Calculated properties

Task: estimate the DFT-LDA result for the (11-20) facet of 1T-NiTe2 in P-3m1 (9.6 Å thick layer).
Answer: work function φ 4.91 eV
When NiTe2 (P-3m1) is measured, the work function is 4.5 eV (single crystal, (0001) face, 300 K, low-energy cutoff in two-photon photoemission).

Q: What does GGA-PBE give for the (100) surface of Co2NiSi6 in I4/mmm (3.8 Å film)?
A: The work function φ is 4.71 eV.

Task: estimate the GGA-PBE result for the (0 0 1) facet of B1 AsY (11.7 Å thick layer).
Answer: work function φ 3.94 eV

Task: estimate the BLYP result for the (1 1 1) facet of L12 Ir3Zr in Pm-3m (13.8 Å thick layer).
Answer: work function φ 4.01 eV